Computed values

orthorhombic magnesium silicon nitride(100) surface (space group Pna2₁), 7.9 Å film by PBEsol -> average distance from each atom to its closest neighbor 1.766 angstrom, z_max − z_min of the slab's atomic positions 6.353 angstrom, shortest interatomic distance 1.647 angstrom
In₄Te₃ (tetraindium tritelluride) (space group R3̄m), lead at the indium position (next to 6 Te), 1 in 16 by LDA -> DOS within ~0.4 eV of EF 0.405 states/eV per atom
pseudobrookite ferric titanate(001) surface, 15.2 Å film by PBE (remark: not the ground state) -> net magnetic moment μ 1.24 μB per atom
Sc₂Pt₃Si₂(010) surface (space group Pbam), 13.0 Å film by r²SCAN -> computed VBM–CBM gap 0.00 eV
TaWMo₂N₄ (space group P3m1) by PBE -> DOS within ~0.4 eV of EF 0.675 states/eV per atom
orthorhombic platinum silicide, neutral missing platinum atom, 32-atom cell by PBE -> DOS within ~0.4 eV of EF 0.263 states/eV per atom
BN (boron nitride) (space group Fmm2), 2D sheet, 2 layers by rev-vdW-DF2 -> computed minimum vertical band gap 4.380 eV [experiment: BN (hexagonal (layered), P63/mmc): smallest direct gap = 6.42 eV (film, 300 K, photocurrent excitation spectroscopy)]
SiO2 (space group Ima2), N substituting for O (site 3 of 3), 12.5% N by RPBE+D3 -> net spin magnetisation per cell 1 Bohr magnetons, largest on-site spin moment 0.281 Bohr magnetons
willemite-II silicon nitride, gallium at the silicon position, 1 in 12 by PBE -> substitution energy E_sub 2.96 eV
beta-lithium antimonide, neutral missing antimony atom, 32-atom cell by LDA (remark: doubtful: the moment doesn't fit the electron count, so bands are partly filled on this k-mesh) -> net spin magnetisation per cell 0.852 Bohr magnetons, largest on-site spin moment 0.060 Bohr magnetons
NbN (space group I41md), (110) surface, 4.1 Å film by PBE -> work function Φ 2.42 eV [experiment: NbN (phase not stated): work function = 3.92 eV]
MgCdZn₂O₄(112̄0) surface (space group P3m1), 6.7 Å film by PBE -> E_surf 0.83 J/m²
InAl2GaO6 (space group Cm) by PBE -> mean interatomic distance between gallium and its 4 nearest neighbouring atoms 2.022 angstrom, mean interatomic distance between aluminum and its 4 nearest neighbouring atoms 1.797 angstrom
TiNbCN (space group I4̄m2) by MS2 -> DOS within ~0.4 eV of EF 0.326 states/eV per atom
Ti₂PdZn(110) surface (space group P4/mmm), 6.8 Å film by PBEsol -> work function Φ 4.38 eV
ScAlN₂(010) surface (space group Pmmn), 4.4 Å film by LDA -> IP 4.19 eV
t-hafnium dioxide(100) surface, 7.1 Å film by HSE06@PBE -> electron affinity 1.39 eV [experiment: HfO2 (phase not stated): electron affinity = 2.7 eV]
1T-PtSe2 (space group P-3m1), sheet, 2 layers by PBE -> electron affinity 4.44 eV
TiGe₃O₈ (space group Immm) by rigid-ion Morse (force field) -> V/N 9.7 A^3/atom
BiSbSeTe₂ (space group P1), neutral missing selenium atom (next to 2 Bi and 1 Sb), 30-atom cell, from the pure elements by PBE+D3(BJ) -> E_f 1.63 eV
HfS₃ (hafnium trisulfide) (space group P2₁/m) by GLLB-SC -> hole effective mass (harmonic mean over directions) 0.711 m₀
CdCl2-type cobalt dichloride (space group R3̄m), 2D sheet, 1 layer by r2SCAN+rVV10 -> electron affinity 5.34 eV
half-Heusler NiMnSb by LDA -> DOS within ~0.4 eV of EF 0.284 states/eV per atom, spin polarisation in the vicinity of the Fermi level 71.01 %, largest on-site spin moment 3.897 Bohr magnetons [experiment: ordered moment = 3.85 μB (half-Heusler, for Mn, spin moment only, XMCD sum rules)]
SnSi₃O₈ (space group Cmmm), neutral missing oxygen atom (next to 2 Si and 1 Sn), 24-atom cell, from the pure elements by r²SCAN -> E_f 5.12 eV